Calculated properties

Within HSEsol, trigonal Sr2PbMgNb2O9 [P-3m1] (remark: doubtful: it includes the strain energy of another functional's geometry) is found to have a formation energy referenced to the P-3m1 phases of Sr3MgNb2O9 and Pb3MgNb2O9 of 1.257 meV atom⁻¹.
Within DFT (PBE), a neutral In vacancy in spinel ZnIn2O4 [Fd-3m] (28-atom cell) is found to have a computed largest Eg near the Fermi energy of 0.884 eV and a computed occupied-unoccupied gap of 0.000 eV.
V2TaNbO8 [Imm2] was studied in PET-OMat-S (machine-learned potential), where its mean atomic volume equals 11.6 Å³/atom.
Br incorporated on the Se sublattice (Br_Se) (next to 3 Mo) in trigonal WMo2S4Se2 [P3m1] (1/8 substitution) was studied in PET-MAD-S 1.6 (machine-learned potential) (remark: doubtful: it includes the strain energy of another functional's geometry), where its energy of substitution equals 0.85 eV.
The (1 1 0) facet of rock-salt sodium hydride (8.5 Å thin film) was studied in DFT (PBEsol), where its computed lowest direct bandgap equals 3.423 eV.
A neutral vacancy on the Ge sublattice (V_Ge) (site 2 of 2) in monoclinic ordered Ge0.75Si0.25O2 [C2] (24-atom supercell) was studied in DFT (PBEsol), where its net spin magnetization integrated over the cell equals 4 μB and its highest spin moment of any atom equals 0.805 μB.
Within DFT (PBEsol), the (1 0 1) facet of tetragonal SrCo2As2 [I4/mmm] (7.4 Å thin film) is found to have a D(E) averaged from about 0.2 eV below to about 0.2 eV above EF of 0.562 states/eV per atom and a highest spin moment of any atom of 0.000 μB.
The (10-10) surface of hcp La [P63/mmc] (9.5 Å film) was studied in DFT (PBEsol), where its D(E) averaged from about 0.2 eV below to about 0.2 eV above EF equals 1.852 states/eV per atom.
rhombohedral gallium(III) sulfide (Ga2S3) [R-3c] was studied in DFT (PBE), where its K0 equals 84 GPa. Measurements on Ga2S3 (Cc) find a bulk modulus of 47 GPa (powder, high-pressure X-ray diffraction).
Within DFT (PBEsol), trigonal TiVMo6N8 [P-3m1] is found to have a density ρ of 8.509 g/cm^3, an average distance from each atom to its closest neighbor of 2.127 Å, a cell length a of 5.641 Å, a unit-cell parameter c of 5.569 Å, a mean bond length at the Ti site for 6-fold coordination of 2.127 Å and a mean bond length at the V site for 6-fold coordination of 2.109 Å.
Within PBE+D3(BJ), a two-dimensional crystal of rhombohedral ordered GaTe0.5Se0.5 [R3m] (1-layer) (remark: doubtful) is found to have an electron affinity (EA) of 3.81 eV.
rhombohedral Sn2Si3C2Ge3 [R3m] was studied in DFT-LDA (remark: without LO-TO splitting), where its top zone-centre optical mode equals 722 cm^-1.
Within HSEsol, pilsenite (Bi4Te3) is found to have a computed electronic band gap of 0.00 eV.
Within PET-OMat-S (machine-learned potential), a two-dimensional crystal of In3Al2GaSe3Te3 is found to have a ΔHf of -0.43 eV atom⁻¹.
A (11-20) slab of tantalum nitride (TaN) (thickness ≈ 7 Å) was studied in HSE06 hybrid DFT (remark: doubtful: this k-mesh is coarse for a metal), where its electron work function equals 4.57 eV.
The (11-20) surface of PbCdSSe [R3m] (8.0 Å film) was studied in DFT (PBE), where its computed lowest direct bandgap equals 1.951 eV.
Within SevenNet-l3i5 (machine-learned potential), the (100) surface of Hf4CN [Cmmm] (11.3 Å film) is found to have a surface energy σ of 1.49 J/m².
A neutral Te vacancy (site 4 of 5) in BiSb3SeTe5 [Cm] (30-atom cell) was studied in HSE06@PBE, where its computed largest Eg near the Fermi energy equals 0.309 eV and its computed occupied-unoccupied gap equals 0.309 eV.
orthorhombic CsHgSbSe2S [Cmc21] was studied in PET-OMat-S (machine-learned potential), where its maximum zone-centre vibrational frequency of the computational cell equals 270.0 cm^-1.
GeHf3Si2N8 [Pm] was studied in DFT (PBEsol), where its mean atomic volume equals 13.8 Å³/atom.
cubic ordered Ga0.75Al0.25N [P-43m] was studied in HSE06 hybrid DFT, where its computed largest Eg near the Fermi energy equals 3.640 eV and its computed occupied-unoccupied gap equals 3.640 eV. Experimentally, Ga0.75Al0.25N (alloy) has an optical gap of 4.2 eV (film, nanostructure, 10 K, approximate absorption edge, waveguide layer in GaN quantum dot heterostructure, photoluminescence excitation).
Br incorporated on the S sublattice (Br_S) (site 2 of 2) in alpha-sodium disulfide [P-62m] (Br doping level: 16.7%) was studied in HSE03 (remark: doubtful), where its net spin magnetization integrated over the cell equals 0.333 μB and its highest spin moment of any atom equals 0.161 μB.
Within HSE06 hybrid DFT, cubic strontium titanate [Pm-3m] is found to have a computed largest Eg near the Fermi energy of 3.239 eV and a computed occupied-unoccupied gap of 3.239 eV. Experiment gives it a band gap of 3.2 eV (powder, photoelectrochemical photocurrent spectrum).
Ba incorporated on the Sr sublattice (Ba_Sr) in cubic strontium fluoride (1/8 substitution) was studied in DFT-LDA (remark: doubtful: it includes the strain energy of another functional's geometry), where its energy of substitution equals 0.36 eV.
Within AM05, a neutral vacancy on the Si sublattice (V_Si) (site 1 of 2) in monoclinic silica (SiO2) [P21] (supercell size: 36 atoms, chemical potential limit: O-rich) (remark: doubtful: it includes the strain energy of another functional's geometry) is found to have a defect formation enthalpy ΔHf of 7.41 eV.
The (1 1 0) facet of tetragonal MnCuZn2 [P4/mmm] (3.8 Å thin film) was studied in DFT (PBE), where its surface energy σ equals 1.33 J/m².
The (1 0 0) facet of orthorhombic magnesium germanium nitride [Pna21] (13.9 Å thin film) was studied in LAK, where its ionization potential equals 5.06 eV.
Within DFT (PBEsol), the (1 0 0) facet of orthorhombic Ag3Cd [Pnnm] (5.0 Å thin film) is found to have an average distance from each atom to its closest neighbor of 2.840 Å, an extent of the slab's atomic coordinates along the surface normal of 3.796 Å and a minimum interatomic distance of 2.837 Å.
A (001) slab of Mg2Ag (thickness ≈ 10 Å, Cd substituted for the outermost Mg) was studied in PBE+D4 (remark: doubtful), where its D(E) averaged from about 0.2 eV below to about 0.2 eV above EF equals 0.375 states/eV per atom.
The (0 1 0) facet of orthorhombic GaAl2As3 [Imm2] (12.1 Å thin film) was studied in HSE06@PBE, where its computed electronic band gap equals 1.62 eV.
Within DFT-LDA, the (1 0 0) facet of tetragonal WGeSi [I4mm] (8.1 Å thin film) is found to have a D(E) averaged from about 0.2 eV below to about 0.2 eV above EF of 0.547 states/eV per atom.
Within PW91, a neutral native B interstitial (B_i) in cristobalite-type boron phosphate (30-atom supercell) is found to have a net spin magnetization integrated over the cell of 1 μB and a highest spin moment of any atom of 0.395 μB.